Simulation summary

| Compound | Symmetry | Theory | Remark | Result | experimental value |
|---|---|---|---|---|---|
| neodymium tantalate | Cmcm | PBE | - | shear modulus of elasticity 62.9 GPa; Young modulus 164 GPa | - |
| BaCu2O4 | Cmmm | r2SCAN | - | average volume per atom 15.7 Å3/atom | - |
| MgInGaTe4 | I-4 | r²SCAN+rVV10 | - | average volume per atom 33.3 Å3/atom | - |
| La2TeI4 | P21/m | HSE06 | - | calculated energy gap 2.11 eV | - |
| SrAgPb | P63/mmc | r2SCAN | - | average volume per atom 28.8 Å3/atom | - |
| SrMn6O12F | P1 | r2SCAN | the magnetic order is undecided | largest atom-resolved magnetic moment 3.11 μ_B; μ0M 0.46 T; energy gain of the FM state over the most stable alternative spin configuration -19.7 meV per magnetic atom | - |
| gallium tantalate | C2/m | r2SCAN | - | optical dielectric constant calculated with r2SCAN 3.95 | - |
| hexagonal close-packed nickel | - | r2SCAN | - | average volume per atom 10.6 Å3/atom | Ni (Fm-3m): volume = 10.94 Å³/atom (293 K, diffraction) |